Calculated properties

According to DFT (PBEsol), BaSrTi2O6 [P4/mmm] has an average volume per atom of 12.2 Å³/atom.

According to DFT (PBE), CaTiO3 [Cmcm, orthorhombic] has an average volume per atom of 11.5 Å³/atom. When CaTiO3 (Pnma) is measured, the volume is 11.18 Å³/atom (298 K, diffraction).

At the PET-OMAD-S (machine-learned potential) level, Ti8Si7Ge [P2/m, monoclinic] (remark: doubtful) shows an average volume per atom of 14.3 Å³/atom.

According to DFT (PBE), In3AlP2As2 [R3m, rhombohedral] has an average volume per atom of 26.4 Å³/atom.

According to DFT (PBEsol), K2HgO2 [I4/mmm, tetragonal] (uniaxial [110] strain of -0.5%) has an average volume per atom of 21.1 Å³/atom. Experiment gives unstrained K2HgO2 (I4/mmm) a volume of 21.42 Å³/atom (diffraction).

According to bond-order (force field), zinc-blende CdTe [F-43m] (+2.4% uniaxial strain along [110]) has an average volume per atom of 34.4 Å³/atom. In the lab, unstrained CdTe (F-43m) shows a volume of 34.01 Å³/atom (diffraction).

According to r2SCAN meta-GGA, ScAlN2 [P4/mmm, tetragonal] ((100) plane strained biaxially by -1.5%) has an average volume per atom of 9.8 Å³/atom.

According to DFT-LDA, PbVO2Se [P4/mmm, tetragonal] has an average volume per atom of 15.0 Å³/atom.